GeHgSe3 (P2221) | r2SCAN+rVV10 | ρ_calc 6.10 g/cm3 | energy above the convex hull of competing phases 23 meV/atom | atomization energy per atom 2.85 eV atom⁻¹
Ba2MgO6Te (Fm-3m) | HSE06 hybrid DFT | V/N 13.4 Å3/atom
Al5Se8 (R-3m) | r2SCAN+rVV10 | ρ_calc 4.50 g/cm3 | energy above the convex hull of competing phases 105 meV/atom | atomization energy per atom 3.96 eV atom⁻¹ | Fermi-level density of states 0.49 per eV per atom
Mg2Zn (Pnnm), pH: 7 | a Pourbaix diagram (r2SCAN, with tabulated energies of ions and oxides) | ΔG_pbx (pH 7, 1.23 V) 5.64 eV atom⁻¹ | fraction of non-O, non-H atoms dissolved or released as gas at pH 7 and 1.23 V 100 % | Pilling–Bedworth ratio for the O-containing solids formed at pH 7 and 1.23 V 0.0
Pd2S3Se (P21) | r2SCAN meta-GGA | incompressibility 38 GPa
In2GeS (Pna21) | HSE06 hybrid DFT | formation energy from the elements -0.28 eV atom⁻¹
O5S2Sn2Sr3 (I4/mmm) | HSE06 hybrid DFT | calculated band gap Eg 2.27 eV
Ga24La6Sb29 (P-3m1) | DFT (PBEsol) | formation energy from the elements -0.33 eV atom⁻¹